- rhombohedral Cu2Se3 (space group R-3m, #166), in the unit cell of Cu2Te3: rVV10 mean density of states in a window of roughly ±0.2 eV centred on EF 0.675 states/eV per atom
- C2HgN2Se2 (space group C2/m), on the lattice of C2HgN2S2: HSE06+D3 calculated lowest direct bandgap 3.165 eV, reciprocal of the direction-averaged inverse hole effective mass 0.906 m_0
- orthorhombic tridymite (SiO2) (space group C2221), +1% uniaxial strain along [100]: HSE06 calculated electronic band gap 7.36 eV [experimental value: unstrained SiO2 (hexagonal, P3121): band gap = 8.9 eV (direct)]
- 2H-YCuO2 (space group P6_3/mmc, #194), under biaxial strain of -4.5% in the (0001) plane, other dimensions fixed: evGW0@r2SCAN strong optical absorption onset E_onset at 10 μm⁻¹ 4.430 eV, R(589 nm) 12.71 %, refractive index at 589 nm 2.108, 589 nm extinction coefficient 0.000, refractive index at 193 nm 1.727, 193 nm extinction coefficient 0.622
- orthorhombic ordered Mo0.75W0.25S2 (space group Imm2, #44): HSE06+D3(BJ) calculated electronic band gap 1.41 eV
- orthorhombic HfRuGe (space group Pnma, #62), (100) plane strained biaxially by -1%: SOGGA mean density of states in a window of roughly ±0.4 eV centred on EF 0.456 states/eV per atom
- tetragonal C5H5NO (space group P4_12_12, #92), at a pressure of 6 GPa: rVV10 atomic volume 7.4 Å3/atom [experimental value: C5H5NO (P41212) at ambient pressure: volume = 9.10 Å³/atom (295 K, diffraction)]
- tetragonal MoSiC2 (space group P-4m2, #115), at a pressure of 5 GPa: r2SCAN calculated electronic band gap 0.00 eV
- ZrTi5S8 (space group Cmmm), +3% uniaxial strain along [001], other dimensions held: PBEsol (remark: doubtful) E_strain 8.955 meV/atom
- tetragonal Au2SnSb (space group P4/mmm, #123), uniaxially strained by +1.6% along [110]: LDA mean density of states in a window of roughly ±0.2 eV centred on EF 0.455 states/eV per atom, average Fermi velocity 11.12 10⁵ m/s
- Cd5S4Se (space group R3m), +0.5% biaxial strain in the (0001) plane: r2SCAN effective mass of electrons 0.14 m_0
- rhombohedral GaS (space group R-3m, #166), (10-10) plane strained biaxially by -2%: r2SCAN+D3(BJ) effective mass of electrons 0.48 m_0
- monoclinic SrCuCrS3 (space group P2_1/m, #11), parallel magnetic moments: PBEsol lattice constant a 7.322 Å, b-axis lattice constant 3.704 Å, c 8.439 Å, mass per unit volume 4.550 g/cc, mean nearest-neighbour distance 2.419 Å
- tetragonal XeF4 (space group I4/m, #87), at a pressure of 8 GPa: evGW@r2SCAN calculated electronic band gap 7.56 eV
- triclinic CuWO4: PET-OMat-S (machine-learned potential) atomic volume 11.8 Å3/atom [experimental value: volume = 11.02 Å³/atom (diffraction)]
- Ag5Se2Cl (space group C2/m), +0.8% biaxial strain in the (001) plane: HSE06 lattice constant a 7.082 Å, b-axis lattice constant 7.224 Å, c 7.970 Å, mass per unit volume 6.672 g/cc, mean nearest-neighbour distance 2.621 Å, minimum first-shell distance around Ag 2.538 Å